{"compound": "dibismuth tritelluride (Bi₂Te₃)", "space_group": "R3̄m, #166", "system": "two-dimensional structure, number of layers: 2", "method": "DFT-LDA", "VBM depth below vacuum [eV]": 5.19, "experimental value": "Bi2Te3 (R-3m): ionisation energy = 5.3 eV (photoemission threshold)"}
{"compound": "lutetium orthotantalate (LuTaO₄)", "space_group": "Pc, #7", "system": "(010) facet, 15.1 Å thick", "method": "r2SCAN meta-GGA", "VBM depth below vacuum [eV]": 7.64}
{"compound": "CuPt-ordered In₀.₅Al₀.₅P(112̄0) surface", "system": "6.0 Å thick", "method": "AM05", "VBM depth below vacuum [eV]": 5.24}
{"compound": "B-type scandium(III) oxide(100) surface", "space_group": "C2/m, #12", "system": "10.8 Å thick", "method": "DFT (PBE)", "VBM depth below vacuum [eV]": 5.75}
{"compound": "stishovite (SiO2)", "space_group": "P42/mnm", "system": "(100) surface, 8.5 Å film", "method": "HSE06@PBE", "VBM depth below vacuum [eV]": 10.03, "experimental value": "SiO2 (amorphous): ionisation energy = 9.4 eV"}
{"compound": "PbSe", "space_group": "Cmcm", "system": "sheet, 1 layer", "method": "DFT-LDA", "VBM depth below vacuum [eV]": 4.72}
{"compound": "Pb₄SnS₂Se₃(112̄0) surface", "space_group": "R3̄m, #166", "system": "4.3 Å thick", "method": "DFT (PBE)", "VBM depth below vacuum [eV]": 4.64}
{"compound": "reidite (zirconium(IV) silicate)", "space_group": "I4₁/a, #88", "system": "(001) facet, 13.1 Å thick", "method": "HSE06@PBE", "VBM depth below vacuum [eV]": 8.72}
{"compound": "In₂ScAlAs₄(112̄0) surface", "space_group": "P3m1, #156", "system": "6.3 Å thick", "method": "DFT (PBEsol)", "VBM depth below vacuum [eV]": 5.03}
{"compound": "zinc-blende ZnS(110) surface", "system": "7.6 Å thick", "method": "DFT (PBE)", "VBM depth below vacuum [eV]": 6.04, "experimental value": "ionisation energy = 7.5 eV ((110) face, photoemission)"}
{"compound": "Sb₂Se₂Te", "space_group": "R3̄m, #166", "system": "two-dimensional structure, number of layers: 2", "method": "r2SCAN+D3(BJ)", "VBM depth below vacuum [eV]": 5.36}
{"compound": "ZnTe", "space_group": "F-43m", "system": "(110) surface, 10.7 Å film", "method": "HSE06@PBE", "VBM depth below vacuum [eV]": 5.63, "experimental value": "ionisation energy = 5.76 eV ((110) face)"}